Computed values

[revPBE] TaTiCo4Al2 (P4/mmm), 1 + 1 superlattice (remark: doubtful): net magnetization = 0.12 μB per atom
[DFT (PBEsol)] AlAs: V/N = 22.9 Å3/atom [expt.: volume = 22.67 Å³/atom (diffraction)]
[hybrid DFT (HSE06)] GaScAs2 (R3m): computed bandgap energy = 1.41 eV
[MACE-MPA-0 (machine-learned potential)] AlCdC2Ni6 (P4/mmm), 2 + 2 superlattice: V/N = 11.1 Å3/atom
[PET-MAD-S 1.6 (machine-learned potential)] SnPbSSe (P3m1), 2 + 2 superlattice: V/N = 28.3 Å3/atom
[LAK] BaCaZrNbO6 (Amm2), 2 + 2 superlattice: DOS within ~0.4 eV of EF = 0.146 states/eV per atom
[DFT-LDA] ordered Ta0.5Nb0.5WS2Se2 (Pm), 2 + 2 superlattice: computed bandgap energy = 0.00 eV
[rVV10] PtPdTe2Se2 (P2), 2 + 2 superlattice: computed bandgap energy = 0.00 eV
[DFT (PBEsol)] SnPbCSi (Pm), 2 + 2 superlattice: V/N = 22.4 Å3/atom
[PET-MAD-S 1.6 (machine-learned potential)] BaAgBi (P63/mmc): bulk elastic modulus = 37 GPa
[MACE-MPA-0 (machine-learned potential)] MgScAu6 (P-6m2), 1 + 1 superlattice: V/N = 18.2 Å3/atom
[DFT (r2SCAN)] WTe2, free-standing 2D crystal, two layers, parallel, Te over Te: CBM depth below vacuum = 3.59 eV
[DFT-LDA] Cs2CdPbF6 (R-3m), 2 + 2 superlattice: V/N = 18.9 Å3/atom
[DFT (PBE)] AlAg (P4/mmm), 1 + 1 superlattice: (ρλ)_c = 8.590 10⁻¹⁶ Ω m²
[PBE+D3] InTe, free-standing 2D crystal, two layers, parallel, Te over a hollow: E_vac − E_VBM = 5.03 eV
[DFT (PBE)] ordered Ba0.5Sr0.5Cl2 (Pmmn), 2 + 2 superlattice: formation energy from the elements = -2.58 eV per atom
[DFT-LDA] ordered SnPbSSe0.5Te0.5 (Pm), 4 + 4 superlattice (remark: doubtful: it includes the strain energy of another functional's geometry): formation energy from the elements = -0.43 eV per atom
[DFT-LDA] HfBiZn (P4/mmm), 1 + 1 superlattice (remark: doubtful: it includes the strain energy of another functional's geometry): formation energy from the elements = 0.03 eV per atom
[DFT (PBEsol)] MnCoP4 (P2/m): DOS within ~0.4 eV of EF = 0.346 states/eV per atom, degree of spin polarisation around EF = -22.44 %, max. atomic spin moment ms = 0.463 μ_B
[DFT (PBEsol)] Ag2Cu4SnAu (P3m1), 1 + 1 superlattice: crystal density = 10.59 g/cm^3, mean nearest-neighbour (NN) spacing = 2.593 Å, lattice parameter along the a axis = 2.874 Å, cell length c = 17.21 Å, mean interatomic distance between gold and its 12 nearest neighbouring atoms = 2.836 Å, mean interatomic distance between tin and its 12 nearest neighbouring atoms = 2.903 Å
[PBE+rVV10L] AlPS2Se2 (P-4): me* = 0.75 m0
[DFT (PBE)] ordered ZnSn0.5Si0.5O3 (R3): computed bandgap energy = 2.13 eV
[r2SCAN+rVV10] PdNiGeSi (Pm): formation energy from the elements = -0.42 eV per atom
[DFT (PBEsol)] ordered Ge0.5Sn0.25Si0.25O2 (P1), 1 + 1 superlattice: V/N = 15.4 Å3/atom
[SCAN] Ni3N (P6322): DOS within ~0.4 eV of EF = 0.574 states/eV per atom
[DFT (r2SCAN)] TaS2, sheet, two layers, parallel, S over S: WF = 5.14 eV
[PBE+D3(BJ)-ATM] MoSTe, free-standing 2D crystal, two layers, turned 180°, Te over Mo (remark: doubtful): WF = 5.86 eV
[PBE+D3(BJ)] GaS, sheet, two layers, turned 180°, S over Ga: CBM depth below vacuum = 3.91 eV
[rSCAN] AuBiNCl (R3m) (remark: doubtful: it includes the strain energy of another functional's geometry): formation energy from the elements = 0.54 eV per atom
[DFT (PBEsol)] ordered Cd0.5Hg0.5O (P4/mmm), 1 + 1 superlattice (remark: doubtful: the average over energy may be far from the value at the Fermi level itself, and can even change the other way): DOS within ~0.4 eV of EF = 0.129 states/eV per atom
[DFT (PBEsol)] Ti2NbVSi3Pd (Pmmm), 2 + 2 superlattice: computed bandgap energy = 0.00 eV
[DFT (PBEsol)] VS2, free-standing 2D crystal, two layers, turned 180°, S over a hollow: WF = 6.01 eV